Compound & Space group & Theory & Remark & Result & expt. \\
\hline
tetragonal RuSrKO4 & P4/nmm & r2SCAN & - & largest atomic moment 1.29 μB; magnetisation 0.00 T; lead of parallel spins over the best other order -91 meV per magnetic atom & - \\
rhombohedral RuFeMg2O6 & R3 & r2SCAN+U & - & largest atomic moment 3.88 μB; magnetisation 0.23 T & - \\
monoclinic Ni2LiKO4 & P21/c & r2SCAN+U & - & largest atomic moment 1.01 μB; magnetisation 0.00 T; lead of parallel spins over the best other order -2 meV per magnetic atom & - \\
monoclinic HfFe4LiN5 & Cm & r2SCAN & - & largest atomic moment 3.21 μB; magnetisation 0.00 T & - \\
monoclinic WCoOF6 & Cm & PBE & - & largest atomic moment 2.51 μB; magnetisation 0.00 T; lead of parallel spins over the best other order -28 meV per magnetic atom & - \\
trigonal Pd2TeO6 & P312 & r2SCAN & - & largest atomic moment 1.24 μB; magnetisation 0.00 T; lead of parallel spins over the best other order -50.8 meV per magnetic atom & - \\
monoclinic Ni2Cs3O5 & Cm & r2SCAN+U & the magnetic order is undecided & largest atomic moment 1.87 μB; magnetisation 0.05 T; lead of parallel spins over the best other order -257 meV per magnetic atom & - \\
MnCo2B & Fm-3m & PBE & - & largest atomic moment 2.37 μB; magnetisation 1.22 T; size of the spin polarisation at Fermi level 88 %; lead of parallel spins over the best other order 88 meV per magnetic atom & - \\
tetragonal Hg2Mn2Ba3As2 & I4/mmm & r2SCAN & - & largest atomic moment 3.90 μB; magnetisation 0.00 T; size of the spin polarisation at Fermi level 0.0 %; lead of parallel spins over the best other order -309 meV per magnetic atom & - \\
orthorhombic CrMnO4 & Pca21 & r2SCANh & - & largest atomic moment 2.58 μB; magnetisation 1.01 T & Mn0.5Cr0.5O2 (alloy, orthorhombically distorted rutile, CaCl2 type, Pnnm): saturation moment per atom = 0.107 μB \\
monoclinic FeCaF5 & C2/c & r2SCAN & - & largest atomic moment 3.98 μB; magnetisation 0.00 T; lead of parallel spins over the best other order -52 meV per magnetic atom & - \\
BaMnO4 & I41/a & r2SCAN & - & largest atomic moment 0.79 μB; magnetisation 0.13 T; size of the spin polarisation at Fermi level 100 %; lead of parallel spins over the best other order 7 meV per magnetic atom & - \\
NaLiFe2Se4 & I-4 & r2SCAN+rVV10 & - & largest atomic moment 3.48 μB; magnetisation 0.00 T; lead of parallel spins over the best other order -457.5 meV per magnetic atom & - \\
orthorhombic Cr4K3F12 & Amm2 & r2SCAN+U & - & largest atomic moment 3.17 μB; magnetisation 0.64 T; size of the spin polarisation at Fermi level 100 %; lead of parallel spins over the best other order 10.3 meV per magnetic atom & - \\
CsCl-type GaCo & - & r2SCAN & - & largest atomic moment 0.72 μB; magnetisation 0.00 T; size of the spin polarisation at Fermi level 0.0 %; lead of parallel spins over the best other order -39 meV per magnetic atom & - \\
Li2MnSiO4 & Cc & r2SCAN+U & - & largest atomic moment 4.00 μB; magnetisation 0.00 T; lead of parallel spins over the best other order -36 meV per magnetic atom & - \\
orthorhombic Mn2GeO6 & Cmmm & r2SCAN+U & - & largest atomic moment 2.54 μB; magnetisation 0.00 T; lead of parallel spins over the best other order -24 meV per magnetic atom & - \\
2H-GdI2 & - & r2SCAN+rVV10 & - & largest atomic moment 7.41 μB; magnetisation 0.00 T & saturation moment per atom = 2.44 μB (bulk) \\
rhombohedral VMgO3 & R3c & r2SCAN & the magnetic order is undecided & largest atomic moment 0.83 μB; magnetisation 0.24 T; size of the spin polarisation at Fermi level 100 %; lead of parallel spins over the best other order 1.3 meV per magnetic atom & - \\
hexagonal AcCe3Te2F8 & P-6m2 & r2SCAN+U & the magnetic order is undecided & largest atomic moment 0.96 μB; magnetisation 0.14 T & - \\
Co4Si3B & R3 & r2SCAN & the magnetic order is undecided & largest atomic moment 0.59 μB; magnetisation 0.00 T; size of the spin polarisation at Fermi level 0.0 %; lead of parallel spins over the best other order -3.6 meV per magnetic atom & - \\
orthorhombic TiKF4 & Immm & r2SCAN+U & - & largest atomic moment 0.70 μB; magnetisation 0.00 T; lead of parallel spins over the best other order -9 meV per magnetic atom & - \\
tetragonal RuBa2O5 & P4/mmm & r2SCAN & - & largest atomic moment 0.91 μB; magnetisation 0.00 T; size of the spin polarisation at Fermi level 0.0 %; lead of parallel spins over the best other order -32 meV per magnetic atom & - \\
rhombohedral Np2Ce3O10 & R-3m & r2SCAN & the magnetic order is undecided & largest atomic moment 2.59 μB; magnetisation 0.35 T; lead of parallel spins over the best other order 0.0 meV per magnetic atom & - \\
rhombohedral Co4Na3O8 & R-3m & r2SCAN & - & largest atomic moment 0.44 μB; magnetisation 0.00 T; lead of parallel spins over the best other order -5 meV per magnetic atom & - \\
tetragonal Pt5FeMnZr & I4mm & r2SCAN & - & largest atomic moment 3.94 μB; magnetisation 0.00 T; size of the spin polarisation at Fermi level 0.0 %; lead of parallel spins over the best other order -129 meV per magnetic atom & - \\
orthorhombic CrLi2Cl4 & Cmmm & PBE & - & largest atomic moment 3.35 μB; magnetisation 0.00 T; lead of parallel spins over the best other order -30 meV per magnetic atom & - \\
orthorhombic MoOF2 & Imma & r2SCAN+U & - & largest atomic moment 1.21 μB; magnetisation 0.36 T; lead of parallel spins over the best other order 7 meV per magnetic atom & - \\
CrV4O6 & P1 & HSE06 & - & largest atomic moment 2.41 μB; magnetisation 0.00 T; lead of parallel spins over the best other order -232 meV per magnetic atom & - \\
rhombohedral RuScNi2O6 & R3 & r2SCAN+U & - & largest atomic moment 1.65 μB; magnetisation 0.11 T & - \\
Li5Fe2Cr3O10 & C2/m & PBE & - & largest atomic moment 3.61 μB; magnetisation 0.00 T; lead of parallel spins over the best other order -152 meV per magnetic atom & - \\
hexagonal MnYO3 & P63cm & r2SCAN & the magnetic order is undecided & largest atomic moment 3.17 μB; magnetisation 0.25 T; lead of parallel spins over the best other order -39 meV per magnetic atom & ordered moment = 3 μB (hexagonal ferroelectric, for Mn, neutron diffraction); MnYO3 (hexagonal, P63cm): saturation moment per atom = 0.04 μB (in a saturating field, average per Mn over oxygen-deficient strained film on Al2O3 with coexisting ferromagnetic and antiferromagnetic regions, SQUID magnetometry) \\